First-principles data

Task: estimate the DFT (LDA) result for intermetallic ReMn2Ga in #225.
Answer: volume 11.9 Å³ per atom

Q: What does DFT (r2SCAN) give for Ba3GeSn2O9 in P-3m1?
A: The theoretical direct band gap is 1.251 eV.

Q: What does hybrid DFT (HSE06) give for GaAl3As2PSb in #8?
A: The D_calc is 3.959 g/cc, the average nearest-neighbor distance ⟨dNN⟩ is 2.452 Å, the lattice parameter a is 8.131 Å, the b-axis lattice constant is 8.137 Å, the c-axis length is 5.746 Å and the interaxial angle β in the conventional cell is 90.04 deg.

Q: What does DFT (PBEsol) give for Rb2SnBrI3 in #71 (lattice fixed to that of Cs2SnBrI3)?
A: The lowest zone-centre optic mode frequency (negative when imaginary) is -25.31 cm^-1.

Task: estimate the PET-MAD-S 1.6 (machine-learned potential) result for titanium oxide (TiO2) in #33.
Answer: volume 23.0 Å³ per atom
In the lab, TiO2 (P42/mnm) shows a volume of 10.40 Å³/atom (diffraction).

Q: What does DFT (PBEsol) give for tetragonal CsAgCl2?
A: The ε(0) is 8.7.

Task: estimate the DFT (r2SCAN) result for indium gallium aluminum phosphide (InGa2AlP4) in #115 (+0.5% (001) biaxial strain).
Answer: volume 21.7 Å³ per atom

Task: estimate the hybrid DFT (HSE06) result for SnPbGe2Si2 in #2.
Answer: formation enthalpy 0.17 eV/atom

Q: What does r2SCAN+rVV10 give for MnPtCoNi5 in P4/mmm?
A: The DOS within ~0.2 eV of EF is 0.912 states/eV per atom, the spin polarization P close to the Fermi level is -66.40 % and the largest on-site spin moment is 3.637 μ_B.

Q: What does DFT (LDA) give for BaSrBiTaO6 in Cm?
A: The formation enthalpy is -2.93 eV/atom.

Q: What does DFT (r2SCAN) give for LiGeAs in #160?
A: The DOS within ~0.4 eV of EF is 0.066 states/eV per atom and the highest Γ-point phonon frequency of the simulation cell is 281.5 cm^-1.

Task: estimate the hybrid DFT (HSE06) result for LaLuAg2Cu2Zn6 in #44 (+1.6% (010) biaxial strain, out-of-plane dimension fixed).
Answer: DOS within ~0.4 eV of EF 0.415 states/eV per atom, strain energy 5.027 meV/atom and half-trace of the in-plane stress tensor (compression negative) 2.660 GPa

Task: estimate the hybrid DFT (HSE06) result for Cu6As2O6SeS in #146 (remark: doubtful: it relaxed to a cell whose proportions differ from the given one's by over 8%).
Answer: theoretical band-gap energy 0.81 eV

Task: estimate the DFT (r2SCAN) result for In2NP in #31.
Answer: D_calc 5.683 g/cc, average nearest-neighbor distance ⟨dNN⟩ 2.265 Å, lattice parameter a 3.811 Å, b-axis lattice constant 6.773 Å, c-axis length 6.218 Å and average first-shell bond length around the In site 2.227 Å

Q: What does PBEsol+SOC give for PtCu3 in Pm-3m?
A: The lowest zone-centre optic mode frequency (negative when imaginary) is 143.7 cm^-1.

Q: What does DFT (PBEsol) give for cesium tin mercury chloride (Cs2SnHgCl6) in #148?
A: The volume is 31.1 Å³ per atom.

Task: estimate the HISS result for intermetallic Mg2LiNi in #123.
Answer: theoretical band-gap energy 0.00 eV

Q: What does PET-OMAD-S (machine-learned potential) give for AlBNAs in #160 (-3% (11-20) biaxial strain)?
A: The strain energy is 24.08 meV/atom and the half-trace of the in-plane stress tensor (compression negative) is -10.97 GPa.

Q: What does PET-OMat-S (machine-learned potential) give for titanium aluminum antimonide (TiAlSb) in #129?
A: The arithmetic mean of the Voigt and Reuss shear moduli is 40.18 GPa, the Young's modulus E in the Hill approximation is 104.5 GPa, the elastic constant C11 is 117.8 GPa, the elastic constant C12 is 81.51 GPa, the elastic constant C13 is 68.21 GPa and the elastic constant C33 is 117.0 GPa.

Q: What does SevenNet-0 (machine-learned potential) give for Rb2SO2F4 in #139?
A: The lowest zone-centre optic mode frequency (negative when imaginary) is 64.35 cm^-1.

Task: estimate the SevenNet-l3i5 (machine-learned potential) result for intermetallic Ta5V in #123 (remark: without LO-TO splitting).
Answer: highest phonon wavenumber at q = 0 (without LO–TO splitting) 205 cm^-1

Q: What does hybrid DFT (HSE06) give for magnesium cadmium oxide (Mg3CdO4) in #47 (uniaxial [100] strain of +0.75%)?
A: The theoretical direct band gap is 4.405 eV, the strain energy is 0.464 meV/atom and the uniaxial stress (+ tensile, − compressive) is 1.899 GPa.

Q: What does PET-MAD-S 1.6 (machine-learned potential) give for cadmium tin selenide (Cd4SnSe5) in #139 (uniaxial [110] strain of +1%) (remark: without LO-TO splitting)?
A: The highest phonon wavenumber at q = 0 (without LO–TO splitting) is 166 cm^-1.

Task: estimate the PBEsol+SOC result for intermetallic FeNi4 in #87.
Answer: DOS within ~0.2 eV of EF 1.259 states/eV per atom, largest on-site spin moment 2.691 μ_B and largest orbital moment magnitude on any atom 0.051 μ_B